Computed values

delta-rubidium lead iodide by GGA-PBE => V/N 46.4 A^3/atom
SnGe5N8 (R-3m), +1% uniaxial strain along [1-100] by PET-OMat-S (machine-learned potential) => V/N 10.9 A^3/atom
trigonal NbSi4C5 (#156) by r²SCAN => V/N 11.1 A^3/atom
cubic palladium(II) selenide (#225) by GGA-PBEsol => V/N 17.5 A^3/atom; vs experimental value: PdSe (P42/mbc): volume = 19.50 Å³/atom (153 K, diffraction)
hexagonal tungsten dinitride (#187), +1% uniaxial strain parallel to [1-100] by GGA-PBE => V/N 9.7 A^3/atom; vs experimental value: unstrained WN2 (R-3m): volume = 13.18 Å³/atom (diffraction)
tetragonal CuZnBiS4 (#82), at 0.5 GPa by DFT-LDA => V/N 19.9 A^3/atom
tetragonal ordered CuAl0.5Ga0.5S2 (#82), ε_biax = -3% in the (001) plane by r2SCAN+D4 => V/N 17.8 A^3/atom
Ga4PAs3 (Amm2), -3% biaxial strain in the (001) plane by r2SCAN+rVV10 => V/N 21.1 A^3/atom
ilmenite-type potassium metaantimonate by CHGNet 0.3.0 (machine-learned potential) => V/N 16.1 A^3/atom; vs experimental value: volume = 15.11 Å³/atom (diffraction)
SnHgSeTe (Pmm2) by MACE-MPA-0 (machine-learned potential) => V/N 30.9 A^3/atom
InGaN2 (P-4m2) by TPSS => V/N 13.7 A^3/atom
cubic Li2AuSb (#216), +1.6% uniaxial strain parallel to [111] by MACE-MPA-0 (machine-learned potential) => V/N 18.1 A^3/atom; vs experimental value: unstrained Li2AuSb (F-43m): volume = 16.71 Å³/atom (diffraction)
Ru5Pt3 (P-6m2), +2% biaxial strain in the (0001) plane by MACE-MPA-0 (machine-learned potential) => V/N 14.9 A^3/atom
rhombohedral ordered LiCd0.5Zn0.5P (#160) by GGA-PBEsol => V/N 16.8 A^3/atom
hexagonal ZrWB4 (#187) by PET-OMat-S (machine-learned potential) => V/N 10.1 A^3/atom
monoclinic Al6AsP2Sb3 (#8), +1.6% uniaxial strain parallel to [001] by PET-OMAD-S (machine-learned potential) => V/N 25.1 A^3/atom
rhombohedral BiAgO2 (#166) by GGA-PBEsol => V/N 18.1 A^3/atom
trigonal TaSiC2 (#156) by PET-OMat-S (machine-learned potential) => V/N 12.4 A^3/atom
hexagonal KPb2PCl2 (#187) by PET-MAD-S 1.6 (machine-learned potential) => V/N 29.0 A^3/atom
orthorhombic lead bromide (#62) by r2SCAN+rVV10 => V/N 35.7 A^3/atom
CsRbGe2I6 (P4/mmm), at 2 GPa by PET-MAD-S 1.6 (machine-learned potential) => V/N 38.1 A^3/atom
cubic K2PdAgF6 (#225) by GGA-PBEsol => V/N 15.8 A^3/atom
cubic ordered Ba0.5Sr0.5HfO3 (#225) by MACE-MPA-0 (machine-learned potential) => V/N 14.5 A^3/atom
InAlN2 (P-6m2) by SCAN => V/N 12.6 A^3/atom